Task: estimate the GFN1-xTB (tight binding) result for orthorhombic ordered Zr0.25Ti0.75O2 in C222, no. 21 ((010) plane strained biaxially by -1.5%).
Answer: strain energy 3.074 meV/atom and half-trace of the in-plane stress tensor (compression negative) -2.999 GPa

Q: What does PBEsol give for tetragonal ordered In0.5Ga0.5N in P4/mmm, no. 123 (5 GPa) (remark: doubtful)?
A: The density of states N(E) averaged over approximately EF ± 0.2 eV is 0.095 states/eV per atom.

Task: estimate the PET-OMAD-S (machine-learned potential) result for monoclinic HfTa3Si4 in Pm, no. 6.
Answer: GH 89.61 GPa, modulus of elasticity (Hill average) 229.9 GPa, νH 0.283, polycrystalline longitudinal elastic wave velocity vl 5.135 km s⁻¹, transverse wave speed cT in a polycrystalline solid 2.826 km s⁻¹ and θD^el 376.7 K

Task: estimate the PBE result for trigonal MgCdZnSe3 in P3m1, no. 156 (constrained to the MgCdZnS3 lattice).
Answer: me* 0.13 m0

Task: estimate the RPBE+D3 result for trigonal In5AlP6 in P3m1, no. 156.
Answer: calculated Eg^dir 0.841 eV

Q: What does WC give for an atomically thin sheet of CuO?
A: The work function Φ is 4.9 eV.

In experiments on unstrained K2CdSe2O6 (R-3m), the volume is 16.14 Å³/atom (298 K, diffraction).
Task: estimate the PBE result for rhombohedral K2CdSe2O6 in R-3m, no. 166 ((0001) plane strained biaxially by -1%).
Answer: volume 17 A^3/atom

Q: What does r2SCAN give for 1T-PtSe2 in P-3m1, no. 164?
A: The density of states N(E) averaged over approximately EF ± 0.2 eV is 0.195 states/eV per atom.

Q: What does PBE give for rhombohedral Al2S3 in R-3c, no. 167?
A: The low-frequency dielectric constant is 16.

Q: What does r2SCAN give for Ag2Pb in P6/mmm (remark: doubtful)?
A: The density of states N(E) averaged over approximately EF ± 0.2 eV is 0.290 states/eV per atom and the mean Fermi velocity ⟨vF⟩ is 9.255 10⁵ m/s.

Task: estimate the PBE result for NbTa2O6 in P-3m1.
Answer: unit cell dimension a 3.627 Å, unit-cell parameter c 8.202 Å, ρ 9.789 g cm⁻³, mean NN distance 2.101 Å, shortest Ta–X distance (X in the first shell) 2.036 Å and first-shell Ta bond distance (max.) 2.222 Å

Task: estimate the PBE result for orthorhombic NbW6 in Fmmm, no. 69 (uniaxial [001] strain of -0.5%).
Answer: density of states N(E) averaged over approximately EF ± 0.2 eV 0.406 states/eV per atom, strain energy 0.464 meV/atom and σ_uniaxial (tensile > 0) -1.742 GPa